crystal	symmetry	system	theory	V/N [Å³/atom]	experiment
Ag4Sc	I4/m	at a pressure of 8 GPa	PET-OMat-S (machine-learned potential)	17	Ag4Sc (I4/m) at ambient pressure: volume 17.58 Å³/atom (diffraction)
AlCuIr	Imma	at a pressure of 12 GPa	PET-OMat-S (machine-learned potential)	14	-